Computed values

Ga₄SbAs₂P (P4̄2m) ((001)-plane biaxial strain: +3%) was studied in HSEsol (remark: doubtful: the step to a band edge, which was taken from another method's bands, may not hold here), where its computed band gap equals 0.0 eV.
CuBiO₂ (Pnma) was studied in HSE06+D3(BJ), where its computed band gap equals 1.5 eV.
Within GLLB-SC, MgZnO₂ (P3m1) ((0001)-plane biaxial strain: +2%) is found to have a computed band gap of 3.9 eV. Experiment gives MgZnO2 (alloy, P63mc) a band gap of 4.5 eV (film).
La₂Lu₂N₃F₃ (Pm) ((001)-plane biaxial strain: -1%) was studied in HSEsol, where its computed band gap equals 2.2 eV.
A sheet of HfZrS2Se2 (+2% biaxial strain in its plane) was studied in DFT-PBEsol, where its computed band gap equals 0.8 eV.
silicon(IV) oxide (P6₂22) was studied in DFT-r2SCAN, where its computed band gap equals 6.1 eV. Measurements on SiO2 (quartz, P3121) find a band gap of 9.0 eV (approximate).
A sheet of gallium monotelluride (in-plane ε_xx = ε_yy = +1.2%) was studied in DFT-PBEsol, where its computed band gap equals 1.4 eV.
Within HSE06@PBE, HgMgSe₂ (P6₃mc) is found to have a computed band gap of 1.1 eV.
CrWN₂ (P6̄m2) (biaxially strained by -1.5% in the (0001) plane, cell otherwise fixed) was studied in revPBE, where its computed band gap equals 0.0 eV.
Au₃Ag (Pmmn) was studied in DFT-PBE, where its computed band gap equals 0.0 eV.
magnesium metavanadate (C2/m) (at 10 GPa) was studied in GLLB-SC, where its computed band gap equals 4.3 eV.
Rb₄Pd₃Ni₃S₈ (C2) was studied in DFT-PBEsol, where its computed band gap equals 0.8 eV.
Cs2LiBiCl6 (Fm-3m) was studied in DFT-PBEsol, where its computed band gap equals 3.5 eV.
NdRh₃C (Pm3̄m) ((001)-plane biaxial strain: -1.5%) was studied in DFT-PBEsol (remark: 4f levels left out), where its computed band gap equals 0.0 eV.
Cs₂AgCrCl₆ (P3̄m1) (+1% strain applied along the [112̄0] axis) was studied in DFT-HSE06, where its computed band gap equals 3.1 eV.
Within AM05, 15R-carborundum (R3m) (biaxially strained by +1% in the (0001) plane, cell otherwise fixed) is found to have a computed band gap of 1.8 eV. In experiments on unstrained SiC (15R, R3m), the band gap is 3.0 eV (indirect).
Within DFT-PBE, InGa₂AlSb₄ (Cm) (+1.5% strain applied along the [100] axis) is found to have a computed band gap of 0.0 eV.
Within GW (G₀W₀@PBE), Ga₂AlP₃ (P3m1) is found to have a computed band gap of 2.2 eV.
Within GW (G₀W₀@PBE), alpha-germanium(II) sulfide (biaxially strained by +3.6% in the (100) plane, cell otherwise fixed) is found to have a computed band gap of 1.8 eV. In experiments on unstrained GeS (Pnma), the band gap is 1.8 eV (300 K).
Within DFT-PBE, Sn₃Zn₂CdS₃Se₃ (P31m) is found to have a computed band gap of 0.6 eV.
Ba₂TiSnO₆ (P4/mmm) (at 4 GPa) was studied in PBE+U, where its computed band gap equals 2.5 eV.
Ru₄Co₃ (R3̄m) was studied in DFT (LDA), where its computed band gap equals 0.0 eV.
SrPbCl4 (P4/nmm) was studied in HSE06@PBE, where its computed band gap equals 4.4 eV.
As₂Sb₂Se₃Te₃ (Cm) was studied in PBE+D3(BJ) (remark: doubtful: the gap is so narrow that the bands may be crossed or inverted), where its computed band gap equals 0.1 eV.